NiRh18Zn10B8 (P4/mbm): theory against experiment

Volume. Calculations give 12.05 Å³/atom with r²SCAN. Experiment gives 12.07 Å³/atom (diffraction).